DFT results

Compound; Space group; Case; lab value; Functional; V/N [Å3/atom]
Ge3Si5; Cm, monoclinic; -1.5% (100) biaxial strain; -; Tersoff (force field); 22
NbRu3O8; Cmmm; -; -; GGA-PBE; 11
Y3TaO7; C2221; +1% uniaxial strain along [010]; unstrained Y3TaO7 (C2221): volume = 13.17 Å³/atom (diffraction); GGA-PBEsol; 13
TiV4Si3; I4/mcm, tetragonal; -1.2% (001) biaxial strain; -; LDA; 13
Cd3ZnSe4; P-43m, cubic; -; -; Stillinger-Weber (force field); 26
K2AuAs; Cmcm, orthorhombic; +1% (001) biaxial strain; -; GGA-PBEsol; 29
TiNiSi2; P4/mmm, tetragonal; -1.5% (110) biaxial strain; -; GGA-PBEsol; 12
Ba2PdO3; Immm, orthorhombic; -; volume = 17.39 Å³/atom (diffraction); MACE-MPA-0 (machine-learned potential); 18
GeZr2TiO8; Pmm2, orthorhombic; -; -; MACE-MPA-0 (machine-learned potential); 11
orthorhombic CaCl2; Pnnm; -2.4% biaxial strain in the (010) plane; unstrained CaCl2 (Pnnm): volume = 28.09 Å³/atom (diffraction); PET-OMAD-S (machine-learned potential); 27
Cu2ZnSnO4; P-3m1, trigonal; -1.5% (0001) biaxial strain; -; rigid-ion Morse (force field); 13
rock-salt SiC; Fm-3m, cubic; -; SiC (51-layer polytype, R3m): volume = 10.34 Å³/atom (diffraction); GGA-PBE; 8